monoclinic SrIrO<sub>4</sub> in C2/c, monoclinic / r2SCAN / length of lattice vector a: 5.394 angstrom / unit-cell edge length b: 13.21 angstrom / lattice parameter c: 5.027 angstrom / calculated density: 6.378 g cm⁻³ / avg. NN distance r<sub>NN</sub>: 1.996 angstrom / lattice angle β of the conventional cell: 91.98 deg
tetragonal Sc<sub>2</sub>FeRh<sub>5</sub>B<sub>2</sub> in P4/mbm, tetragonal / r2SCAN / length of lattice vector a: 9.270 angstrom / lattice parameter c: 3.047 angstrom [experiment: a = 9.268, c = 3.057 Å (diffraction)]
orthorhombic WP<sub>2</sub> in Cmc2<sub>1</sub>, orthorhombic / r2SCAN / length of lattice vector a: 3.183 angstrom / unit-cell edge length b: 11.17 angstrom / lattice parameter c: 4.990 angstrom [experiment: a = 3.165, b = 11.16, c = 4.973 Å (diffraction, on the paper's own axes)]
orthorhombic BaLaCuS<sub>3</sub> in Pnma, orthorhombic / r2SCAN / length of lattice vector a: 11.37 angstrom / unit-cell edge length b: 4.243 angstrom / lattice parameter c: 11.83 angstrom
rhombohedral NiZrF<sub>6</sub> in R-3, rhombohedral / r2SCAN / length of lattice vector a: 5.254 angstrom / lattice parameter c: 13.99 angstrom
Y4MnGe8 in Pmm2 / PBEsol / length of lattice vector a: 3.965 angstrom / unit-cell edge length b: 4.122 angstrom / lattice parameter c: 15.76 angstrom
CN in Pnnm, Cl substituting for N, 1 in 16 / HSE06 / length of lattice vector a: 4.049 angstrom / unit-cell edge length b: 5.621 angstrom / lattice parameter c: 2.365 angstrom / doped-site bond distance d<sub>avg</sub>, averaged over the 3 nearest neighbours: 1.967 angstrom / change in average atomic volume: 10.49 %
monoclinic In<sub>2</sub>Al<sub>2</sub>N<sub>3</sub>Sb in Pm, monoclinic, oxygen substituting for nitrogen (O<sub>N</sub>) (site 3 of 6), 1 in 12 / r2SCAN / length of lattice vector a: 6.573 angstrom / unit-cell edge length b: 3.427 angstrom / lattice parameter c: 11.90 angstrom / doped-site bond distance d<sub>avg</sub>, averaged over the 2 nearest neighbours: 1.727 angstrom / change in average atomic volume: 0.777 %